At the rev-vdW-DF2 level, intermetallic Ni5Al (Pmmn, no. 59) shows a density of states within about 0.4 eV of the Fermi level of 1.346 states/eV per atom, a spin polarisation near the Fermi level of -22.10 % and a largest spin moment on one atom of 0.255 μB.

According to DFT-PBEsol, AlIn6P3As4 (R3m, no. 160) has a volume of 21 Å³ per atom.

At the DFT (r2SCAN) level, Li2C2N2SeS (P1, no. 1) shows a volume of 22 Å³ per atom.

At the PET-OMat-S (machine-learned potential) level, hexagonal uranium disilicide (remark: without LO-TO splitting) shows a highest zone-center phonon frequency of 456 cm⁻¹.

According to hybrid DFT (HSE06), KAu2PO4 (I-42m) (remark: doubtful: it includes the strain energy of another functional's geometry) has a formation energy of -1.2 eV per atom.

According to DFT (r2SCAN), intermetallic Zr6RuGa2 (P-62m, no. 189) has a formation energy of -0.5 eV per atom.

According to hybrid DFT (HSE06), Pd2PtC2 (C2) (-3% biaxial strain in the (010) plane) has a volume of 12 Å³ per atom.

At the AM05 level, intermetallic La6CoSn2 (P-62m, no. 189) (under biaxial strain of +1.5% in the (0001) plane) shows a density of states within about 0.2 eV of the Fermi level of 1.412 states/eV per atom.

At the MS1 level, ZrSn2S6 (R-3) shows a calculated band gap of 0.9 eV.

At the MACE-MPA-0 (machine-learned potential) level, Ti4CoNi3Si4 (Pm) shows a volume of 13 Å³ per atom.

At the DFT-PBEsol level, Mg3HfTi2Cu6 (Cmmm) shows a density of states within about 0.4 eV of the Fermi level of 0.666 states/eV per atom, a spin polarisation near the Fermi level of 8.27 % and a largest spin moment on one atom of 0.333 μB.

According to SCAN+rVV10, RuAl2 (Fm-3m) has a density of states within about 0.2 eV of the Fermi level of 0.381 states/eV per atom and a mean Fermi velocity of 8.133 10⁵ m/s.

At the SevenNet-0 (machine-learned potential) level, the yttrium scandium indium phosphide YSc2InP (P4/mmm, no. 123) shows a bulk modulus of 72 GPa.

At the DFT (r2SCAN) level, the tantalum cobalt nickel silicide Ta2Co3NiSi6 (R3m, no. 160) (under 12 GPa pressure) shows a calculated band gap of 0.0 eV.

According to PET-OMat-S (machine-learned potential), the strontium tungsten fluoride SrWF6 (Fm-3m, no. 225) has a bulk modulus of 48 GPa.

According to DFT-PBEsol, Ti2NbCu6Al3 (P4/mmm) (-0.5% biaxial strain in the (001) plane) has a strain normal to the (001) plane of 0.643 %.

According to HSEsol, intermetallic Ti3MoRu3Co (P4mm, no. 99) (under biaxial strain of +2% in the (100) plane) has a density of states within about 0.2 eV of the Fermi level of 0.282 states/eV per atom, a spin polarisation near the Fermi level of 12.18 % and a largest spin moment on one atom of 1.983 μB.

According to DFT (r2SCAN), ScSF (P4/nmm) has a bulk modulus of 128 GPa.

According to DFT-PBEsol, the barium nickel oxide BaNiO2 (Cmcm, no. 63) ((100) plane strained biaxially by +2.4%, remaining dimensions unchanged) has a mean in-plane stress, positive in tension of 4.517 GPa.

According to r²SCAN+D3(BJ), WSSe (P-6m2, no. 187) (under biaxial strain of +0.5% in the (0001) plane) has a mean electron effective mass of 0.41 electron masses.

According to DFT-PBEsol, RbKH2I4 (I422) (+1.5% uniaxial strain along [100]) has a volume of 35 Å³ per atom.

At the DFT-PBEsol level, TaTi3C2Si2 (Pmm2) shows a volume of 13 Å³ per atom.

At the hybrid DFT (HSE06) level, the calcium niobium oxide Ca2NbO3 (Immm, no. 71) (lattice parameters set to Ca2VO3 values) (remark: doubtful: a missing or small moment may come from starting with too little spin, or none) shows a calculated band gap of 0.0 eV.

According to DFT (r2SCAN), In6S7 (P21/m) (+1.5% biaxial strain in the (001) plane, other dimensions held) has a calculated band gap of 0.6 eV. When unstrained In6S7 (P21/m) is measured, the band gap is 0.75 eV (intrinsic dark conductivity).